- Ba2IrO6 (Fm-3m), +4.5% biaxial strain in the (110) plane, other dimensions held: HSE06 computed band gap 0.00 eV
- MgGeN2 (R-3m, #166): mTASK computed band gap 4.03 eV [measured: MgGeN2 (Pna21): band gap = 4.28 eV (film, optical transmittance)]
- PdPt2BiTe (P21/m, #11): r2SCAN computed band gap 0.00 eV
- GeS2 (P42/nmc, #137): B3PW91 computed band gap 2.37 eV [measured: GeS2 (amorphous): optical gap = 3.07 eV (298 K, Tauc gap)]
- CdZn2O3 (P3m1, #156), biaxially strained by +0.75% in the (10-10) plane: HSE06 computed band gap 1.10 eV
- ZrMn6GaSn5 (P-6m2, #187), fixed ZrMn6GaPb5 cell: PBEsol computed band gap 0.00 eV
- C8O4Te2 (Pnnm, #58), biaxially strained by +1% in the (001) plane: mBJ computed band gap 1.68 eV
- Mg7Ga (P-6m2, #187), fixed Mg7Sn cell: OFR2 computed band gap 0.00 eV
- La4SbTe3 (Cmmm): HSE12s computed band gap 0.00 eV
- BiSbS3 (C2/m, #12), fixed BiSbSe3 cell: GW (G0W0@HSE06) computed band gap 1.73 eV
- K4IrS4 (C2/m, #12): HSE06 (remark: not the ground state; doubtful) computed band gap 0.66 eV
- Ti6AlGaN2 (Amm2): MS1 computed band gap 0.00 eV
- RbKCu4Cl4I2 (Pm), +4.5% biaxial strain in the (100) plane, other dimensions held: r²SCAN0 computed band gap 4.30 eV
- BaBiO3 (Pm-3m, #221), under 4 GPa: LAK computed band gap 0.00 eV
- S (P21/c, #14), under 2 GPa: HSE06+D3(BJ) computed band gap 3.10 eV [measured: S (Fddd) at ambient pressure: band gap = 2.6 eV (300 K)]
- NbMoAl6 (P4/mmm, #123): mBEEF computed band gap 0.00 eV